DFT results

With r²SCAN, we obtain for a neutral vacant N site (Va_N) (next to 3 Al and 1 In) in InAl2N2P (P3m1, no. 156) (24-site supercell) a mean density of states in a window of roughly ±0.4 eV centred on EF of 0.144 states/eV per atom.
Calculations on VNbC2 (R-3m, no. 166) with PW91+U yield a mean density of states in a window of roughly ±0.4 eV centred on EF of 0.457 states/eV per atom.
With PBE, we obtain for Sn substituting for W in NbWCN (P3m1) (1 in 9) a mean density of states in a window of roughly ±0.4 eV centred on EF of 0.332 states/eV per atom.
With PBEsol, we obtain for a neutral vacant Cu site (Va_Cu) in CuAl3 (P-3m1, no. 164) (36-site supercell) a mean density of states in a window of roughly ±0.4 eV centred on EF of 0.350 states/eV per atom.
With PBEsol, we obtain for a nanosheet of ZrSeTe a mean density of states in a window of roughly ±0.4 eV centred on EF of 0.256 states/eV per atom.
Calculations on Zr4CN3 (P2/m) with PBEsol yield a mean density of states in a window of roughly ±0.4 eV centred on EF of 0.278 states/eV per atom.
With PBE+D3(BJ), we obtain for Sc substituting for Hf in HfNbS4 (P-3m1) (1 in 4) a mean density of states in a window of roughly ±0.4 eV centred on EF of 0.378 states/eV per atom.
With PW91, we obtain for S-site Br (Br_S) (4-fold site) in Nb4MnC2S4 (P2/m, no. 10) (25% Br substitution) a mean density of states in a window of roughly ±0.4 eV centred on EF of 0.381 states/eV per atom, a spin polarization P close to the Fermi level of -6.75 %, a cell spin magnetic moment of 4.255 μB and a largest atomic spin magnetic moment of 3.678 μB.
With PBE, we obtain for S-site Cl (Cl_S) in Ni3Tl2S2 (R-3m, no. 166) (12.5% Cl substitution) (remark: doubtful: the average over energy may be far from the value at the Fermi level itself, and can even change the other way) a mean density of states in a window of roughly ±0.4 eV centred on EF of 0.596 states/eV per atom.
Calculations on a neutral Si-on-Sn antisite (next to 3 Ge and 1 Si) in Si3GeSn2 (P3m1) (24-atom cell) with PBEsol yield a mean density of states in a window of roughly ±0.4 eV centred on EF of 0.076 states/eV per atom.
Calculations on S-site P (P_S) in Hf2SSeTe2 (P3m1, no. 156) (substitution level 1/4) with PBE+D3(BJ) yield a mean density of states in a window of roughly ±0.4 eV centred on EF of 0.218 states/eV per atom.
With PBE, we obtain for a neutral vacant Al site (Va_Al) (next to 8 Al, 3 Nb and 1 Ta) in ordered Ta0.5Nb0.5Al3 (C2/m, no. 12) (24-site supercell) a mean density of states in a window of roughly ±0.4 eV centred on EF of 0.386 states/eV per atom.
Calculations on 211 MAX phase vanadium aluminium carbide with PBE yield a mean density of states in a window of roughly ±0.4 eV centred on EF of 0.557 states/eV per atom.
With r2SCAN+SOC, we obtain for a neutral vacant Nb site (Va_Nb) (site 2 of 2) in ordered Ta0.4Nb0.6N (P-6m2, no. 187) (40-site supercell) a mean density of states in a window of roughly ±0.4 eV centred on EF of 0.192 states/eV per atom.
Calculations on a neutral Si interstitial (Si_i) in LaPt2Si2 (I4/mmm, no. 139) (25-site supercell) with PBEsol yield a mean density of states in a window of roughly ±0.4 eV centred on EF of 0.543 states/eV per atom.
With LDA, we obtain for NbReB4 (P-6m2, no. 187) a mean density of states in a window of roughly ±0.4 eV centred on EF of 0.295 states/eV per atom.
With r2SCAN+rVV10, we obtain for La2Ni8AlGa (P-6m2) a mean density of states in a window of roughly ±0.4 eV centred on EF of 0.643 states/eV per atom.
Calculations on Si-site Bi (Bi_Si) (next to 4 Si) in ordered Sn0.25Ge0.125Si0.625 (R3m, no. 160) (substitution level 1/20) with r²SCAN yield a mean density of states in a window of roughly ±0.4 eV centred on EF of 0.127 states/eV per atom.
Calculations on fcc Ir (Fm-3m) with revTPSS yield a mean density of states in a window of roughly ±0.4 eV centred on EF of 0.986 states/eV per atom, a directionally averaged bare plasma frequency of 10.43 eV and an orientation-averaged ρλ product of 3.742 10⁻¹⁶ Ω m². Measurements on Ir (Fm-3m) find a product of resistivity and mean free path of 3.8 10⁻¹⁶ Ω m² (film, 295 K, by Fuchs' model, Fuchs-Sondheimer fit of resistivity against thickness).
With PBE, we obtain for Co4HfZrSi4 (Cmmm, no. 65) a mean density of states in a window of roughly ±0.4 eV centred on EF of 0.583 states/eV per atom and a ΔE_mix vs. I4/mmm Co2HfSi2 and I4/mmm Co2ZrSi2 of 0.248 meV/atom.
With PBEsol, we obtain for L10-ordered MnGa (with +1.5% equibiaxial strain applied parallel to (001)) a mean density of states in a window of roughly ±0.4 eV centred on EF of 0.533 states/eV per atom, a spin polarization P close to the Fermi level of -35.38 % and a largest atomic spin magnetic moment of 2.361 μB.
With PBEsol, we obtain for a neutral vacant As site (Va_As) in ordered NiAs0.5Sb0.5 (P-6m2, no. 187) (32-site supercell) a mean density of states in a window of roughly ±0.4 eV centred on EF of 0.604 states/eV per atom.
Calculations on HfTiGe2Si2 (C2, no. 5) with r²SCAN yield a mean density of states in a window of roughly ±0.4 eV centred on EF of 0.321 states/eV per atom.
Calculations on a nanosheet of HfZr3Sn4Te16 with r²SCAN yield a mean density of states in a window of roughly ±0.4 eV centred on EF of 0.320 states/eV per atom.